Computed values

When infinite-layer CaCoO2 in #123 is calculated with DFT-r2SCAN, the magnetic moment per atom is 0.52 μ_B/atom.
As measured, Co (P63/mmc) has a saturation moment per atom of 1.715 μB (hexagonal, near 0 K). When hcp Co in #194 is calculated with DFT-r2SCAN, the magnetic moment per atom is 1.76 μ_B/atom.
When FeMnPt2 in #123 is calculated with DFT-r2SCAN (remark: not the ground state), the magnetic moment per atom is 2.04 μ_B/atom.
When FeRu in #221 is calculated with MS2, the magnetic moment per atom is 1.32 μ_B/atom.
We ran DFT (LDA) on HfZrVTe6 in P3m1 (+4.5% uniaxial strain along [1-100], other dimensions held) and found that its magnetic moment per atom is 0.13 μ_B/atom.
When unstrained MnPd2Sb (L2_1 Heusler, Fm-3m) is measured, the saturation moment per atom is 1.1 μB. When Heusler MnPd2Sb in Fm-3m (+1.6% uniaxial strain along [001], other dimensions held) is calculated with LDA (VWN), the magnetic moment per atom is 1.06 μ_B/atom.
When AlNi2O4 in #227 is calculated with DFT-PBE, the magnetic moment per atom is 0.43 μ_B/atom.
We ran WC on AlCo3 in #187 (constrained to the FeCo3 lattice) and found that its magnetic moment per atom is 1.03 μ_B/atom.
When BFe (Pnma) is measured, the saturation moment per atom is 0.549 μB (powder, magnetometry). We ran DFT-PBEsol on BFe in #62 and found that its magnetic moment per atom is 0.55 μ_B/atom.
In experiments on BiFeO3 (perovskite), the saturation moment per atom is 0.01 μB (in a saturating field, 5 K, weak ferromagnetism of canted antiferromagnet, epitaxial film, SQUID magnetometry). We ran DFT-PBE on BiFeO3 in #161 (under biaxial strain of +1% in the (0001) plane, other dimensions fixed) (remark: not the ground state) and found that its magnetic moment per atom is 0.86 μ_B/atom.
When Au4Cr in #87 is calculated with DFT-PBE, the magnetic moment per atom is 0.77 μ_B/atom.
We ran DFT-PBEsol on a sheet of CrNbTe4 (+4% biaxial strain in its plane) and found that its magnetic moment per atom is 0.43 μ_B/atom.
We ran DFT-PBEsol on Cr2HfCN2 in P3m1 and found that its magnetic moment per atom is 0.74 μ_B/atom.
When Co3NiPbSi in #156 is calculated with DFT-PBE, the magnetic moment per atom is 0.39 μ_B/atom.
When Co2MnPb2Ru in #164 (+1.5% strain along the [1-100] axis, no transverse cell relaxation) is calculated with DFT-PBEsol, the magnetic moment per atom is 0.93 μ_B/atom.
When RhCo in Imma is calculated with DFT-PBE, the magnetic moment per atom is 0.99 μ_B/atom.